[r²SCAN] Zr2GeN4 in Fd-3m, no. 227: average volume per atom = 12.5 Å^3/atom
[GGA-PBEsol] Pr2CuSn4 in Pnma: average volume per atom = 24.9 Å^3/atom
[r²SCAN] Tm7S9 in R-3, no. 148: average volume per atom = 22.4 Å^3/atom
[r²SCAN] Rh4Pd5Ge in P4/m, no. 83: average volume per atom = 14.3 Å^3/atom
[HSE06] Ru3ZnSi4 in P-4n2, no. 118: average volume per atom = 13.4 Å^3/atom
[r²SCAN] Zr9Ru in P4/m, no. 83: average volume per atom = 22.0 Å^3/atom
[r2SCAN+rVV10] NaBiTeSe in R3m: average volume per atom = 29.2 Å^3/atom
[r2SCAN+rVV10] InSn3Sb in Imm2, no. 44: average volume per atom = 35.0 Å^3/atom
[r²SCAN] ScCuSn in F-43m, no. 216: average volume per atom = 19.8 Å^3/atom
[r2SCAN+rVV10] Na3NdCl6 in R3: average volume per atom = 26.3 Å^3/atom
[rev-vdW-DF2] Pd2B in R-3m, no. 166: average volume per atom = 12.8 Å^3/atom; vs measured: Pd2B (Pnnm): volume 12.47 Å³/atom (diffraction)
[r2SCANh] InTaO3 in P4mm, no spin: average volume per atom = 15.7 Å^3/atom
[r²SCAN] Sc3Pt2AuSnSb2 in P3m1, no. 156: average volume per atom = 21.7 Å^3/atom
[r2SCAN+rVV10] (C2H6)(CH4)(HCl)2(PBrF2) in P-1, no. 2: average volume per atom = 13.2 Å^3/atom
[r2SCAN+rVV10] erbium chloride (ErCl3) in P4_2/mnm, no. 136: average volume per atom = 27.8 Å^3/atom
[r²SCAN] dysprosium cobaltite (DyCoO3) in R-3c, no. 167: average volume per atom = 10.1 Å^3/atom; vs measured: DyCoO3 (Pnma): volume 10.35 Å³/atom (diffraction)
[r²SCAN] CaZn2Ge2 in C2/m, no. 12: average volume per atom = 19.1 Å^3/atom; vs measured: CaZn2Ge2 (I4/mmm): volume 19.23 Å³/atom (diffraction)
[r2SCAN+rVV10] BaCu2GeSe4 in P3121: average volume per atom = 24.6 Å^3/atom
[r2SCAN+U] NbVO4 in P-421m: average volume per atom = 11.1 Å^3/atom
[HSE06] Ba2BiO2(AsO4) in Cmc2_1, no. 36: average volume per atom = 19.2 Å^3/atom
[r2SCAN+rVV10] Mg3PbO in Pm-3m, no. 221: average volume per atom = 16.5 Å^3/atom
[r²SCAN] La4Si2O7S3 in I41/amd: average volume per atom = 16.7 Å^3/atom; vs measured: volume 16.44 Å³/atom (diffraction)
[HSE06] Ti2Ta2O9 in C2/m, no. 12: average volume per atom = 12.6 Å^3/atom
[r²SCAN] CoAl5Te3O18 in C2/m, no. 12: average volume per atom = 9.6 Å^3/atom
[HSE06] GaSnNbO6 in Pna2_1, no. 33: average volume per atom = 11.0 Å^3/atom
[r²SCAN] Sr2MgTeO6 in R-3m, no. 166: average volume per atom = 13.0 Å^3/atom
[r²SCAN] Sc4Be3Si5 in P-6m2, no. 187: average volume per atom = 15.4 Å^3/atom
[r2SCAN+U] CaFeSb4O12 in P-1, no. 2: average volume per atom = 12.6 Å^3/atom
[r²SCAN] MnNiAl4 in P1, no. 1: average volume per atom = 13.5 Å^3/atom
[HSE06] Ag2ZnSiTe4 in I-4, no. 82: average volume per atom = 30.1 Å^3/atom
[r2SCAN+rVV10] TeS2O8 in C2/c, no. 15: average volume per atom = 13.4 Å^3/atom
[r2SCAN+rVV10] Tl2Hg5Te8 in I-4m2: average volume per atom = 35.2 Å^3/atom